Calculated properties

r²SCAN run on beta-Nb2N, nonmagnetic calculation finished: ΔEf = -1.05 eV/atom [expt.: Nb2N (P-31m): formation enthalpy -255.6 kJ/mol (298.15 K, combustion bomb calorimetry)]
r2SCAN+rVV10 run on HgCrTeO6 [C2/c, No. 15] finished: ΔEf = -1.33 eV/atom
r²SCAN run on LiCaBi [Pnma, No. 62] finished: ΔEf = -0.97 eV/atom
r²SCAN run on KAu2Bi2 [I4/mmm, No. 139], nonmagnetic calculation finished: ΔEf = -0.08 eV/atom
r²SCAN run on Ti3ReRh2 [P4/mmm] finished: ΔEf = -0.76 eV/atom
HSE06+D3 run on Bi2SiS4 [R-3m, No. 166] finished: ΔEf = -0.23 eV/atom
r²SCAN run on LaRh2Al3 [Cmcm] finished: ΔEf = -0.92 eV/atom
r2SCAN+U run on CaMnSnO4 [Pmc21] finished: ΔEf = -2.39 eV/atom
HSEsol run on LiPb11Sn4Te16 [Cm, No. 8], nonmagnetic calculation finished: ΔEf = -0.41 eV/atom
r²SCAN run on AgAlTeS [Cc] finished: ΔEf = -0.64 eV/atom
r²SCAN run on Tl3NbSe4 [I-43m] finished: ΔEf = -0.71 eV/atom
r2SCAN+U run on Li2CoSnO4 [P2/m, No. 10] finished: ΔEf = -1.89 eV/atom
r²SCAN run on MgCrO4 [Cmcm] finished: ΔEf = -2.28 eV/atom [expt.: MgCrO4 (phase not stated): formation enthalpy -318.3 kcal/mol]
r2SCAN+U run on Cu3MgFe2O8 [R-3m, No. 166] finished: ΔEf = -1.41 eV/atom
r²SCAN run on Lu2NiAg [P4/mmm, No. 123] finished: ΔEf = -0.35 eV/atom
r²SCAN run on CaB2 [P6/mmm, No. 191] finished: ΔEf = -0.21 eV/atom
r2SCAN+rVV10 run on CsNdHgTe3 [Cmcm] finished: ΔEf = -1.21 eV/atom
r²SCAN run on Ti7SiO16 [Pc, No. 7] finished: ΔEf = -3.24 eV/atom
r²SCAN run on WReB [Fmmm] finished: ΔEf = -0.24 eV/atom
r²SCAN run on Hg12Cd11VO24 [C2/m, No. 12] finished: ΔEf = -0.91 eV/atom
r²SCAN run on Ti5Al2C3 MAX phase finished: ΔEf = -0.85 eV/atom
r2SCAN+rVV10 run on Nd3BiTe2 [Cmmm, No. 65] finished: ΔEf = -1.55 eV/atom
r²SCAN run on CaGeO3 wollastonite finished: ΔEf = -2.52 eV/atom [expt.: formation enthalpy -1280 kJ/mol (298 K, thermochemical tables)]
r2SCAN+rVV10 run on GeSbTe3 [R-3] finished: ΔEf = -0.11 eV/atom